Calculated properties

HSE06+D3 run on orthorhombic BaDy2CuO5 (space group Pnma) finished: energy of formation = -2.96 eV per atom
revPBE run on Mn5Si3-type Y5Si3 finished: lattice constant a = 8.495 Å, lattice constant c = 6.428 Å [lab value: a = 8.4, c = 6.3 Å (D8_8)]
r²SCAN run on skutterudite CeRu4P12 finished: spin moment of Ce = 0.00 μB
B3LYP run on monoclinic Na2Ti3O7 (space group P2_1/m) (remark: the highest polar mode's) finished: TO phonon at Γ = 914 cm⁻¹
HSE06+D3 run on orthorhombic Li2SiO3 (space group Cmc2_1) finished: volume = 9.4 Å³ per atom [lab value: volume = 9.83 Å³/atom (298 K, diffraction)]
r²SCAN+D3 run on orthorhombic ZrPt (space group Cmcm) finished: volume = 18.9 Å³ per atom [lab value: ZrPt (Pm-3m): volume = 18.13 Å³/atom (diffraction)]
optB88-vdW run on NaCl-type SrS finished: volume = 27.3 Å³ per atom [lab value: volume = 27.27 Å³/atom (diffraction)]
revPBE+D3 run on cubic BaSnO3 (space group Pm-3m) finished: volume = 14.3 Å³ per atom [lab value: volume = 13.87 Å³/atom (diffraction)]
B3LYP run on orthorhombic Mn2SiO4 (space group Pnma) finished: Debye temperature = 500 K [lab value: Debye temperature = 535 K (300 K, from elastic constants)]
RPA run on cubic Be2C (space group Fm-3m), at the r2SCAN geometry finished: energy of formation = -0.37 eV per atom [lab value: formation enthalpy = -117 kJ/mol (298 K, solution calorimetry in hydrochloric acid)]
SCAN run on monoclinic BiCdO2Cl (space group P2_1/m) finished: volume = 18.9 Å³ per atom [lab value: volume = 18.65 Å³/atom (293 K, diffraction)]
HSEsol run on B4C (space group Cm) (remark: in the model cell's axes, which needn't be the real crystal's) finished: elastic constant C11 = 531 GPa, elastic constant C12 = 108 GPa, elastic constant C13 = 99.2 GPa, elastic constant C33 = 594 GPa, elastic constant C44 = 216 GPa, elastic constant C66 = 201 GPa
vdW-DF-cx run on AuBe5-type ZrNi5 (space group F-43m) finished: energy of formation = -0.34 eV per atom [lab value: formation enthalpy = -210 kJ/mol]
r²SCAN run on D019 YAl3 finished: volume = 19.6 Å³ per atom
PBE run on tetragonal Hf3Ge2 (space group P4/mbm) finished: energy of formation = -0.69 eV per atom
HSE06+D3 run on ilmenite-type MnTiO3 (remark: D3 may have made this false) finished: lattice constant a = 5.092 Å, lattice constant c = 14.149 Å [lab value: a = 5.155, c = 14.18 Å (pyrophanite, ilmenite type, 298 K, X-ray diffraction)]
r²SCAN+rVV10 run on gamma-CuBr (space group F-43m) finished: cohesive energy = 3.11 eV per atom [lab value: cohesive energy = 132.8 kcal/mol]
PBE+U run on spinel CdCr2O4 (space group Fd-3m) finished: highest phonon at Γ with LO-TO splitting = 646 cm⁻¹
PBE0 run on brucite Mg(OH)2 (space group P-3m1) finished: theoretical least direct gap = 6.92 eV
PBE run on YAP (YAlO3) finished: isotropic shear modulus = 112 GPa, isotropic Young's modulus = 280 GPa, isotropic Poisson's ratio = 0.254, elastic constant C11 = 293 GPa, elastic constant C12 = 128 GPa, elastic constant C13 = 118 GPa
vdW-DF-cx run on cubic HgTe (space group F-43m) finished: bulk modulus = 40 GPa [lab value: bulk modulus = 43 GPa (zincblende)]
LDA run on alpha-Li2O finished: volume = 7.6 Å³ per atom [lab value: volume = 8.23 Å³/atom (diffraction)]
BEEF-vdW run on InNbO4 (space group P2/c) finished: bulk modulus = 155 GPa [lab value: bulk modulus = 179 GPa (wolframite)]
r²SCAN+D4 run on Ba2GdInSe5 (space group Cmc21) (remark: in its own antiferromagnetic order) finished: net moment = 0.00 μB per atom